MgCaSrBaSi2O8 (P3m1), under uniaxial strain of +3% in the [0001] direction, other dimensions fixed by PBE0@PBE -> theoretical smallest direct gap 7.016 eV
YScAlN3 (P3m1) by GW (G₀W₀@LDA) -> theoretical smallest direct gap 2.373 eV
SnO (Cmc21), at 2 GPa by HSE06@PBE -> theoretical smallest direct gap 2.099 eV; vs measured: SnO (P4/nmm) at ambient pressure: smallest direct gap 2.27 eV
BaSrTi2O6 (P4/mmm), +1.2% biaxial strain in the (110) plane by LDA -> theoretical smallest direct gap 1.749 eV; vs measured: BaSrTi2O6 (alloy, Pm-3m): smallest direct gap 3.96 eV (film, optical transmittance)